Calculated properties

DFT-r2SCAN predicts that nitrogen replacing oxygen (site 2 of 8) in trigonal CdZnO<sub>2</sub> (P3m1) (12.5% N) has a lattice constant a of 3.373 Å, a c of 22.81 Å, a mean dopant-site bond length (CN = 4) of 2.020 Å and a volume change per atom of -0.166 %.

In the lab, LuTaO4 (phase not stated) shows a density of 9.75 g/cm³. DFT-PBE predicts that M-type LuTaO<sub>4</sub> has a lattice constant a of 6.921 Å, a cell length b of 10.85 Å, a c of 5.029 Å, a calculated density of 9.811 g/cm^3, an avg. NN distance r<sub>NN</sub> of 1.957 Å and a β angle of the conventional unit cell of 131.2 °.

As measured, SiC (F-43m) has a = 4.36 Å (β, cubic, 300 K). DFT-PBEsol predicts that 3C-SiC (F-43m) has a lattice constant a of 4.355 Å.

DFT-PBE gives monoclinic Ga<sub>3</sub>Al<sub>2</sub>Sb<sub>5</sub> (Cm) a lattice constant a of 14.59 Å, a cell length b of 4.406 Å and a c of 10.77 Å.

DFT-r2SCAN predicts that Si2SnGe (Pmm2) has a lattice constant a of 4.085 Å, a cell length b of 12.31 Å and a c of 5.757 Å.

DFT-PBE gives titanium replacing tantalum in tetragonal TaNbCo<sub>6</sub> (P4/mmm) (1 in 4) a lattice constant a of 3.625 Å, a c of 7.246 Å, a mean dopant-site bond length (CN = 12) of 2.548 Å and a volume change per atom of -0.598 %.

DFT-PBEsol predicts that indium replacing germanium in rhombohedral CdGeP<sub>2</sub> (R3m) (1 in 7) has a lattice constant a of 3.999 Å, a c of 19.83 Å, a mean dopant-site bond length (CN = 4) of 2.594 Å and a volume change per atom of 0.750 %.

Experimentally, Cu3BiS3 (P212121) has a = 6.706 Å (300 K, powder XRD, on the paper's own axes). DFT-PBE predicts that orthorhombic Cu<sub>3</sub>BiS<sub>3</sub> (P2<sub>1</sub>2<sub>1</sub>2<sub>1</sub>) has a lattice constant a of 6.899 Å, a cell length b of 7.747 Å and a c of 10.43 Å.

Experiment gives Nb3Ge (Pm-3n) a = 5.152 Å (A15, neutron irradiated to 0.75e19 n/cm2, disordered, X-ray diffraction). DFT-r2SCAN gives A15 Nb<sub>3</sub>Ge a lattice constant a of 5.147 Å.

DFT-PBEsol gives platinum replacing nickel in cubic TiNiSi (F-43m) (1 in 8) a lattice constant a of 5.562 Å, a mean dopant-site bond length (CN = 8) of 2.485 Å and a volume change per atom of 2.480 %.

Experimentally, GeS (Pnma) has a = 10.44, b = 3.65, c = 4.3 Å (diffraction, on the paper's own axes) and a density of 4.24 g/cm³ (orthorhombic). rev-vdW-DF2 gives orthorhombic GeS (Pnma) a lattice constant a of 10.60 Å, a cell length b of 3.685 Å, a c of 4.283 Å, a calculated density of 4.155 g/cm^3, an avg. NN distance r<sub>NN</sub> of 2.458 Å and an average spacing between adjacent layers of 5.301 Å.

In experiments on MnPd (Pm-3m), a = 3.15 Å (diffraction). DFT-PBEsol predicts that CsCl-type MnPd has a lattice constant a of 3.051 Å.

DFT-PBEsol predicts that aluminum replacing silicon in tetragonal CaMnSi (P4/nmm) (25% Al) has a lattice constant a of 4.068 Å, a c of 6.972 Å, a mean dopant-site bond length (CN = 4) of 2.488 Å and a volume change per atom of 0.444 %.

DFT-PBEsol gives orthorhombic GaAl<sub>3</sub>Sb<sub>2</sub>As<sub>2</sub> (Amm2) a lattice constant a of 4.187 Å, a cell length b of 8.367 Å and a c of 11.83 Å.

DFT-PBEsol predicts that a (10-10) surface slab of MoC (about 8 Å thick) has a lattice constant a of 2.886 Å, a cell length b of 5.676 Å, an avg. NN distance r<sub>NN</sub> of 2.119 Å and a separation of the outermost nuclei along the surface normal of 6.124 Å.

DFT-PBEsol predicts that S substituting for As (site 2 of 2) in In6P3As2Sb (P3m1) (1 in 6) has a lattice constant a of 4.292 Å, a c of 20.82 Å, a mean dopant-site bond length (CN = 4) of 2.650 Å and a volume change per atom of 0.263 %.

Experiment gives AgAuF4 (I4/mcm) a = 5.791, c = 10.817 Å (synchrotron powder XRD). DFT-PBEsol predicts that AgAuF4 (I4/mcm) has a lattice constant a of 5.705 Å, a c of 10.69 Å, a calculated density of 7.272 g/cm^3, an avg. NN distance r<sub>NN</sub> of 2.038 Å and a mean nearest-neighbour (NN) distance of silver for a coordination number of 8 of 2.481 Å.

Experiment gives Fe3Si (Fm-3m) a = 5.662 Å (D03, XRD) and a density of 7.25 g/cm³ (D0_3, from lattice parameters). DFT-PBEsol predicts that cubic Fe<sub>3</sub>Si (Fm-3m) has a lattice constant a of 5.557 Å, a calculated density of 7.573 g/cm^3, an avg. NN distance r<sub>NN</sub> of 2.406 Å and a shortest interatomic contact of 2.406 Å.

DFT-PBEsol gives hexagonal HfC (P6<sub>3</sub>mc) a lattice constant a of 3.761 Å and a c of 9.245 Å.

DFT-PBEsol gives monoclinic TaNbAl<sub>6</sub> (C2/m) a lattice constant a of 9.353 Å, a cell length b of 3.827 Å and a c of 7.654 Å.

DFT-r2SCAN predicts that W substituting for Ti (3-fold site) in Ti4TeS3 (P-6m2) (6.25% W) has a lattice constant a of 3.364 Å, a c of 13.29 Å, a mean dopant-site bond length (CN = 3) of 2.467 Å and a volume change per atom of -0.403 %.

DFT-PBE predicts that rhombohedral HgCdSeTe (R3m) has a lattice constant a of 4.554 Å and a c of 22.28 Å.

DFT-PBE predicts that tetragonal ZnFe<sub>2</sub>O<sub>4</sub> (I4<sub>1</sub>/amd) has a lattice constant a of 5.964 Å and a c of 8.630 Å.

r²SCAN+D3(BJ) predicts that HfTaSe3Te (Pm) has a lattice constant a of 6.343 Å, a cell length b of 3.648 Å and a c of 12.77 Å.